First-principles data

When double perovskite Ba<sub>2</sub>YSbO<sub>6</sub> is calculated with DD-RSH-CAM, the computed electronic band gap is 7.04 eV.
We ran r2SCAN on cubic ZnRhTe (F-43m) (ε<sub>biax</sub> = +1.2% in the (110) plane) and found that its mean Fermi velocity ⟨v<sub>F</sub>⟩ is 6.429 10⁵ m/s, its strain-induced change in total energy is 1.801 meV atom⁻¹ and its half-trace of the in-plane stress tensor (compression negative) is 1.169 GPa.
We ran PBEsol on rhombohedral BeZn<sub>4</sub>Se<sub>4</sub>Te (R3m) and found that its atomic volume is 22.3 Å3/atom.
We ran PBEsol on orthorhombic Ir<sub>3</sub>Rh<sub>3</sub>Pt<sub>2</sub>Al<sub>8</sub> (Fmm2) (Fmm2-ordered, unlike-pair fraction 43%) and found that its atomic volume is 13.5 Å3/atom.
When cubic YNiAu<sub>4</sub> (F-43m) is calculated with WC, the near-Fermi-level density of states (DOS, window half-width ≈ 0.2 eV) is 0.675 states/eV per atom.
We ran MACE-MPA-0 (machine-learned potential) on SrY2S3 (P-3m1) (P-3m1 order with 17% unlike pairs) and found that its atomic volume is 23.1 Å3/atom.
When tetragonal Lu<sub>4</sub>ZrAg<sub>5</sub> (P4/mmm) is calculated with PET-OMat-S (machine-learned potential), the formation energy is -0.27 eV/atom.
As measured, MnCo2Ge (Fm-3m) has a saturation moment per atom of 1.245 μB (5 K, SQUID magnetometry). We ran MS-PBEl on MnCo2Ge (Fm-3m) and found that its net magnetic moment μ is 1.25 μB per atom.
We ran HSE06 on rhombohedral Rb<sub>3</sub>TaSeTe<sub>3</sub> (R3m) and found that its computed minimum direct energy gap is 2.152 eV.
We ran PBEsol on IrPtNiGa (P4/nmm) and found that its formation energy is -0.28 eV/atom.
We ran PBEsol on monoclinic RuPd<sub>5</sub> (C2/m) (under uniaxial strain of +0.8% in the [100] direction) and found that its atomic volume is 14.3 Å3/atom.
We ran LDA on tetragonal BeCu<sub>2</sub>GeSe<sub>4</sub> (I-42m) and found that its near-Fermi-level density of states (DOS, window half-width ≈ 0.2 eV) is 0.099 states/eV per atom.
We ran r2SCAN on orthorhombic YInIr<sub>2</sub>O<sub>7</sub> (Imma) and found that its near-Fermi-level density of states (DOS, window half-width ≈ 0.4 eV) is 0.424 states/eV per atom, its isotropic shear modulus μ (Hill approximation) is 99.70 GPa, its isotropic Young's modulus in the Voigt–Reuss–Hill (VRH) scheme is 259.6 GPa, its Hill-averaged Poisson ratio is 0.302, its polycrystalline longitudinal sound velocity is 6.214 km s⁻¹ and its shear sound speed (polycrystalline) is 3.312 km s⁻¹.
We ran r2SCAN on RbSeO4F (P-1) and found that its m<sub>e</sub>* is 2.83 mₑ.
When rhombohedral Cd<sub>7</sub>STe<sub>6</sub> (R3m) (ε<sub>biax</sub> = -0.5% in the (0001) plane) is calculated with PET-OMAD-S (machine-learned potential), the atomic volume is 32.6 Å3/atom.
When rhombohedral ZnTiBr<sub>6</sub> (R-3) is calculated with PET-MAD-S 1.6 (machine-learned potential) (remark: without LO-TO splitting), the highest-frequency Γ mode without LO–TO splitting is 232 cm-1.
We ran PBEsol+D3(BJ) on Ge3Cl8 (F-43c) and found that its m<sub>e</sub>* is 2.01 mₑ.
When monoclinic Nb<sub>2</sub>SeS (Cm) (ε<sub>biax</sub> = -2% in the (001) plane) is calculated with r2SCAN, the near-Fermi-level density of states (DOS, window half-width ≈ 0.4 eV) is 0.605 states/eV per atom, the strain-induced change in total energy is 14.80 meV atom⁻¹ and the half-trace of the in-plane stress tensor (compression negative) is -6.896 GPa.
When Ga2Al2BAs5 (R3m) is calculated with HSE06, the computed minimum direct energy gap is 0.913 eV.
We ran r2SCAN+D3(BJ) on 1T-HfTe2 (P-3m1) (-3.6% biaxial strain in the (0001) plane, other dimensions held) and found that its average nearest-neighbour interatomic distance is 2.848 Å, its d<sub>min</sub>(Hf–first shell) is 2.848 Å and its distance from hafnium to the furthest atom in its first coordination sphere is 2.848 Å.
We ran PET-OMat-S (machine-learned potential) on Mg2NiCu3 (R-3m) (remark: without LO-TO splitting) and found that its highest-frequency Γ mode without LO–TO splitting is 317 cm-1.
Measurements on BaRuO3 (R-3m) find a volume of 13.78 Å³/atom (diffraction). When monoclinic BaRuO<sub>3</sub> (P2<sub>1</sub>/m) is calculated with r2SCAN, the atomic volume is 13.9 Å3/atom.
When orthorhombic As<sub>3</sub>InS<sub>6</sub> (Cmc2<sub>1</sub>) is calculated with HSE06, the computed electronic band gap is 1.88 eV.
We ran optB86b-vdW on tetragonal Ti<sub>2</sub>Mn<sub>2</sub>Pt<sub>2</sub>AlGe (P-4m2) and found that its net magnetic moment μ is 0.09 μB per atom.
When Co5AgCu (I4mm) is calculated with HSE06, the near-Fermi-level density of states (DOS, window half-width ≈ 0.2 eV) is 0.293 states/eV per atom, the spin polarization P close to the Fermi level is -37.37 % and the largest on-site spin moment is 2.245 μB.
When tetragonal Ca<sub>2</sub>ZrTiN<sub>4</sub> (P4mm) is calculated with HSE06, the computed minimum direct energy gap is 2.178 eV and the hole effective mass (harmonic mean over directions) is 0.569 mₑ.
We ran revPBE0 on orthorhombic C<sub>2</sub>H<sub>6</sub>Cl<sub>5</sub>TaTe (Cmc2<sub>1</sub>) and found that its computed minimum direct energy gap is 3.572 eV.
We ran HSE06 on NaAuSe2 (C2/m) and found that its near-Fermi-level density of states (DOS, window half-width ≈ 0.2 eV) is 0.091 states/eV per atom.
When orthorhombic Fr<sub>4</sub>AuBr<sub>3</sub> (Cmmm) is calculated with HSE06, the atomic volume is 52.9 Å3/atom.
When tetragonal Ba<sub>4</sub>Zr<sub>3</sub>TiO<sub>12</sub> (P4/mmm) (pressure: 2 GPa) is calculated with r2SCAN+rVV10 (remark: doubtful), the hole effective mass (harmonic mean over directions) is 1.452 mₑ.
When tetragonal TiCo<sub>3</sub>Al<sub>2</sub> (P4/mmm) is calculated with LDA, the near-Fermi-level density of states (DOS, window half-width ≈ 0.2 eV) is 0.647 states/eV per atom, the spin polarization P close to the Fermi level is 5.52 % and the largest on-site spin moment is 0.205 μB.
When GaAl2C (P63/mmc) is calculated with PBEsol, the minimum optical phonon frequency ω<sub>min</sub> at the Γ point (imaginary modes negative) is 41.07 cm-1.